crystal & space group & system & theory & remark & result & experiment \\
\hline
MoAuAl & I4mm & - & PBEsol & - & Debye characteristic temperature from elastic data 266.9 K & - \\
CaAl2SeTe3 & P1 & - & r2SCAN & - & shear modulus (VRH average) 9.99 GPa; VRH-averaged elastic modulus E 26.25 GPa; Poisson's ratio (Voigt–Reuss–Hill average) 0.313; longitudinal sound velocity v$_{l}$ (polycrystalline) 3.024 km s⁻¹; transverse acoustic velocity v$_{T}$ in polycrystalline form 1.577 km s⁻¹; Debye characteristic temperature from elastic data 164.1 K & - \\
tetragonal Au$_{4}$Ag$_{2}$ZnCd & No. 139 & +3% uniaxial strain along [110] & r2SCAN & - & volumetric mass density 14.13 g/cm3; mean nearest-neighbour (NN) spacing 2.844 Å; shortest Zn–neighbor distance in the first coordination shell 2.824 Å; distance from Zn to its farthest first-shell neighbor 3.058 Å; strain averaged over the two transverse directions -1.319 % & - \\
rhombohedral Hf$_{2}$IrCo$_{3}$ & No. 166 & - & PET-OMat-S (machine-learned potential) & - & ΔH$_{f}$ -0.52 eV/atom & - \\
scheelite SrWO$_{4}$ & No. 88 & -1.5% uniaxial strain along [110] & SOGGA & - & mean high-frequency relative permittivity 3.587; static refractive index n(0) averaged over directions 1.894 & unstrained SrWO4 (scheelite, I41/a): refractive index 1.8765 (single crystal, at 808 nm, in the basal plane, minimum deviation prism) \\
orthorhombic SrZrO$_{3}$ & No. 62 & +2% biaxial strain in the (001) plane, other dimensions held & GW (G0W0 from r²SCAN) & - & calculated E$_{g}$^dir 5.341 eV & - \\
NaTlS & P3m1 & - & PBEsol & without LO-TO splitting & top zone-centre optical mode 213 1/cm & - \\
tetragonal AgAlS$_{2}$ & No. 115 & at 1.5 GPa & HSE06 & - & volume per atom 20.9 Å3/atom & AgAlS2 (P3m1) at ambient pressure: volume 18.14 Å³/atom (diffraction) \\
trigonal Cs$_{2}$AgRhCl$_{6}$ & No. 164 & -1% biaxial strain in the (10-10) plane & PBEsol & without LO-TO splitting & top zone-centre optical mode 313 1/cm & - \\
tetragonal ScZrZn$_{2}$ & No. 123 & - & r2SCAN & - & volume per atom 18.4 Å3/atom & - \\
trigonal SnSi$_{2}$Ge$_{3}$ & No. 156 & -0.5% biaxial strain in the (0001) plane & AM05 & - & volume per atom 23.7 Å3/atom & - \\
rhombohedral Mg$_{2}$Hg$_{3}$S$_{4}$Se & No. 160 & - & PBEsol & without LO-TO splitting & top zone-centre optical mode 349 1/cm & - \\
monoclinic Ti$_{2}$NbMo$_{5}$ & No. 12 & - & OFR2 & - & density of states N(E) averaged over approximately E$_{F}$ ± 0.2 eV 0.970 states/eV per atom & - \\
tetragonal Rb$_{2}$AsF$_{5}$ & No. 107 & - & LDA & - & elastic constant C$_{33}$ 37.92 GPa; elastic constant C$_{44}$ 10.01 GPa; Poisson's ratio (Voigt–Reuss–Hill average) 0.324; longitudinal sound velocity v$_{l}$ (polycrystalline) 3.048 km s⁻¹; transverse acoustic velocity v$_{T}$ in polycrystalline form 1.554 km s⁻¹; Debye characteristic temperature from elastic data 200.0 K & - \\
scheelite-type CaWO$_{4}$ & - & -2% uniaxial strain along [001] & HSE06 & - & volume per atom 13.0 Å3/atom & unstrained CaWO4 (I41/a): volume 13.04 Å³/atom (298 K, diffraction) \\
monoclinic Sr$_{2}$Ta$_{2}$O$_{7}$ & No. 12 & - & LDA & - & hole effective mass m$_{h}$* harmonically averaged over directions 1.540 m₀ & - \\
orthorhombic CaMgRh$_{2}$N$_{2}$ & No. 69 & - & MS-PBEl & - & calculated VBM–CBM gap 0.00 eV & - \\
tetragonal Ba$_{2}$SrMgO & No. 123 & - & HSE06 & - & bulk elastic modulus 28 GPa & - \\
LiRh2Sn & Fm-3m & - & PBEsol & without LO-TO splitting & top zone-centre optical mode 405 1/cm & - \\
monoclinic ZnC$_{2}$N$_{2}$S$_{2}$ & No. 12 & - & rVV10 & - & calculated VBM–CBM gap 3.09 eV & - \\
zinc-blende AlAs & No. 216 & -1% biaxial strain in the (111) plane & r2SCAN & - & volume per atom 22.5 Å3/atom & unstrained AlAs (F-43m): volume 22.67 Å³/atom (diffraction) \\
pyrite FeS2 & Pa-3 & at 15 GPa & PBEsol & without LO-TO splitting & top zone-centre optical mode 490 1/cm & FeS2 (pyrite, cubic, Pa-3) at ambient pressure: highest zone-centre phonon 430 cm⁻¹ (single crystal, 300 K, micro-Raman) \\
monoclinic Pb$_{2}$HgSeS$_{2}$ & No. 15 & - & PBEsol & - & lowest zone-centre optic mode frequency (negative when imaginary) -27.32 1/cm & - \\
orthorhombic Ti$_{3}$WPd$_{2}$ & No. 65 & at 3 GPa & EAM (force field) & doubtful: it relaxed to a cell whose proportions differ from the given one's by over 8% & lowest zone-centre optic mode frequency (negative when imaginary) 38.17 1/cm & - \\